{"formula": "NiAs-type BaO", "sg": "P6_3/mmc", "case": "under an applied pressure of 12 GPa", "xc": "GLLB-SC", "calculated electronic band gap [eV]": 4.95, "observed": "BaO (rocksalt, Fm-3m) at ambient pressure: band gap = 4.0 eV"}
{"formula": "CsRbCa2Bi2", "sg": "P4mm", "xc": "GW (G0W0 from HSE06)", "calculated min. direct gap [eV]": 2.194}
{"formula": "W2CoAg", "sg": "Pmm2", "case": "under an applied pressure of 4 GPa", "xc": "BEEF-vdW", "density of states within about 0.2 eV of the Fermi energy [states/eV per atom]": 0.855, "mean Fermi velocity ⟨vF⟩ [10⁵ m/s]": 3.166}
{"formula": "CsAgO", "sg": "I4/mmm", "xc": "r²SCAN+D4", "atomic volume [Å^3/atom]": 26.7, "observed": "volume = 26.96 Å³/atom (diffraction)"}
{"formula": "ZnN", "sg": "F-43m", "xc": "SevenNet-0 (machine-learned potential)", "Voigt–Reuss–Hill shear modulus [GPa]": 31.91, "Hill-averaged Young's modulus [GPa]": 88.49, "elastic constant C11 [GPa]": 154.8, "elastic constant C12 [GPa]": 117.5, "elastic constant C44 [GPa]": 45.75, "Poisson's ratio (Voigt–Reuss–Hill average)": 0.387}
{"formula": "Hg3SeTe2", "sg": "C2", "xc": "LC-ωPBE", "calculated electronic band gap [eV]": 5.71}
{"formula": "Gd6GeTe3Se2", "sg": "C2/m", "xc": "HSE", "remark": "not the ground state", "E_f [eV per atom]": -1.64}
{"formula": "C12H12N2Te2", "sg": "P-1", "case": "at 2 GPa", "xc": "PET-OMAD-S+D3(BJ) (machine-learned potential)", "atomic volume [Å^3/atom]": 9.5, "observed": "C12H12N2Te2 (P-1) at ambient pressure: volume = 11.63 Å³/atom (93 K, diffraction)"}
{"formula": "Ga2STe2", "sg": "Imm2", "case": "+0.75% (100) biaxial strain", "xc": "GGA-PBEsol", "hole eff. mass (directional harmonic avg.) [m_e]": 0.352, "strain energy [meV atom⁻¹]": 0.526, "average in-plane stress (σxx + σyy)/2 (tensile > 0) [GPa]": 0.528}
{"formula": "NbMn2Ga", "sg": "Fm-3m", "xc": "AM05", "density of states within about 0.2 eV of the Fermi energy [states/eV per atom]": 0.775, "mean Fermi velocity ⟨vF⟩ [10⁵ m/s]": 2.179, "spin polarisation in the vicinity of the Fermi level [%]": -92.49, "maximum spin magnetic moment on a single atom [μ_B]": 1.148}
{"formula": "Mo5Fe3", "sg": "Cmmm", "xc": "MACE-MPA-0 (machine-learned potential)", "remark": "without LO-TO splitting", "highest optical phonon frequency at Γ [cm⁻¹]": 207}
{"formula": "Sc3CoPt2", "sg": "P4/mmm", "case": "under an applied pressure of 4 GPa", "xc": "LDA (VWN)", "remark": "doubtful", "magnetic moment per atom [μB/atom]": 0.03}
{"formula": "LaCo6As2", "sg": "P4/mmm", "xc": "PET-OMat-S (machine-learned potential)", "E_f [eV per atom]": -0.30}
{"formula": "NaAlSe2", "sg": "I-42d", "xc": "HSEsol", "effective mass of electrons [m_e]": 0.22}
{"formula": "W2Co3PtNi2", "sg": "Pmm2", "case": "[001] axis strained uniaxially by +0.75%", "xc": "N12", "density of states within about 0.2 eV of the Fermi energy [states/eV per atom]": 0.803, "strain energy [meV atom⁻¹]": 0.391, "uniaxial stress (tension positive) [GPa]": 1.635}
{"formula": "Mg4Zn4S7Se", "sg": "P3m1", "case": "-1.5% (10-10) biaxial strain", "xc": "HSE", "calculated electronic band gap [eV]": 3.14}